vdW-DF run on silver (Fm-3m, No. 225) finished: density of states within about 0.2 eV of the Fermi energy = 0.279 states/eV per atom, ⟨vF⟩ = 14.12 10⁵ m/s, free-carrier plasma energy averaged over all directions = 8.914 eV, direction-averaged ρλ = 9.016 10⁻¹⁶ Ω m² [experiment: plasma energy 9.01 eV]
DFT (PBEsol) run on ordered In0.75Ga0.25P (I-43m, No. 217) finished: density of states within about 0.2 eV of the Fermi energy = 0.367 states/eV per atom
DFT (PBEsol) run on Co3Fe3Si2 (R3m, No. 160), (0001) biaxial strain, ε∥ = -4.5%, ε⊥ = 0 (remark: doubtful) finished: density of states within about 0.2 eV of the Fermi energy = 0.605 states/eV per atom, spin polarization near the Fermi level = -26.25 %
WC run on NiLa2SiTe6 (P4/mmm, No. 123) finished: density of states within about 0.2 eV of the Fermi energy = 0.560 states/eV per atom
DFT (PBEsol) run on Cd4Se3S (Pm-3m) (remark: doubtful) finished: density of states within about 0.2 eV of the Fermi energy = 0.154 states/eV per atom
r2SCAN meta-GGA run on tantalum phosphide (P-6m2, No. 187), in the MoP lattice finished: density of states within about 0.2 eV of the Fermi energy = 0.146 states/eV per atom
vdW-DF-C09 run on NiAsSe (Immm, No. 71), in the NiAsTe lattice finished: density of states within about 0.2 eV of the Fermi energy = 0.792 states/eV per atom
DFT-LDA run on Ni2Pt3Mn3 (P4mm, No. 99), in the Mn3Co3Ni2 lattice finished: density of states within about 0.2 eV of the Fermi energy = 0.909 states/eV per atom
TPSS run on MoHf2CN2 (P-3m1, No. 164) finished: density of states within about 0.2 eV of the Fermi energy = 0.381 states/eV per atom
DFT (PBEsol) run on NiLaBN (P4/nmm, No. 129), +2.4% isotropic strain within the (110) plane finished: density of states within about 0.2 eV of the Fermi energy = 0.451 states/eV per atom, strain energy = 13.09 meV/atom, average in-plane stress (σxx + σyy)/2 (tensile > 0) = 6.758 GPa
DFT (PBE) run on MnAuSi (F-43m, No. 216) finished: density of states within about 0.2 eV of the Fermi energy = 0.212 states/eV per atom, ⟨vF⟩ = 9.444 10⁵ m/s, spin polarization near the Fermi level = 93.41 %, maximum local spin moment = 3.855 Bohr magnetons
DFT (PBEsol) run on MoGe (P213, No. 198) finished: density of states within about 0.2 eV of the Fermi energy = 0.730 states/eV per atom
DFT (PBEsol) run on Au2Mn (I4/mmm, No. 139), +3% isotropic strain within the (001) plane finished: density of states within about 0.2 eV of the Fermi energy = 0.345 states/eV per atom, ⟨vF⟩ = 7.611 10⁵ m/s, spin polarization near the Fermi level = -7.00 %, maximum local spin moment = 3.739 Bohr magnetons, strain energy = 12.57 meV/atom, average in-plane stress (σxx + σyy)/2 (tensile > 0) = 4.451 GPa [experiment: unstrained Au2Mn (CaC2 type, I4/mmm): ordered moment 3 μB (for Mn)]
r2SCAN meta-GGA run on chromium(II) selenide (P63/mmc, No. 194) (remark: not the ground state) finished: density of states within about 0.2 eV of the Fermi energy = 0.460 states/eV per atom, ⟨vF⟩ = 3.770 10⁵ m/s, spin polarization near the Fermi level = 37.82 %, maximum local spin moment = 3.647 Bohr magnetons [experiment: ordered moment 2.9 μB (powder, for Cr, in the basal plane, neutron diffraction)]
DFT (PBEsol) run on WTi4C5 (R-3m, No. 166), uniaxial strain ε = -1% along [0001] finished: density of states within about 0.2 eV of the Fermi energy = 0.254 states/eV per atom, strain energy = 1.538 meV/atom, uniaxial tensile stress (negative in compression) = -4.638 GPa
WC run on ilmenite-type manganese metastannate (remark: not the ground state; doubtful) finished: density of states within about 0.2 eV of the Fermi energy = 0.038 states/eV per atom, spin polarization near the Fermi level = 86.89 %